DFT results

With GGA-PBEsol, we obtain for InGaAlP3 [#156] a volume of 21.9 Å³ per atom.

With PET-OMat-S (machine-learned potential), we obtain for CoNiGeSi [#31] a volume of 12.7 Å³ per atom.

Calculations on YSc4In3N8 [#6] with GGA-PBEsol yield a volume of 12.1 Å³ per atom.

Calculations on tetragonal Zr2Fe with r²SCAN yield a volume of 18.6 Å³ per atom. In the lab, it shows a volume of 19.01 Å³/atom (diffraction).

With PET-MAD-S 1.6 (machine-learned potential), we obtain for In2CS [#156] a volume of 20.9 Å³ per atom.

Calculations on RuCuAl2 [P4/mmm] with MACE-MPA-0 (machine-learned potential) yield a volume of 13.4 Å³ per atom.

Calculations on InGaO3 [Cm] with GGA-PBE yield a volume of 12.7 Å³ per atom. In the lab, InGaO3 (P63/mmc) shows a volume of 11.42 Å³/atom (diffraction).

With GGA-PBEsol, we obtain for zinc-blende ZnSe [#216] a volume of 22.3 Å³ per atom. In the lab, it shows a volume of 22.76 Å³/atom (diffraction).

With r²SCAN, we obtain for tetragonal SrTiO3 a volume of 12.0 Å³ per atom. Measurements on it find a volume of 11.84 Å³/atom (diffraction).

With revPBE+D3, we obtain for Be2CdZnTeSe3 [#8] a volume of 22.1 Å³ per atom.

With rigid-ion Morse (force field), we obtain for TiSnO4 [#119] a volume of 12.3 Å³ per atom.

With RPBE, we obtain for ordered CdTe0.5S0.5 [#115] a volume of 32.3 Å³ per atom.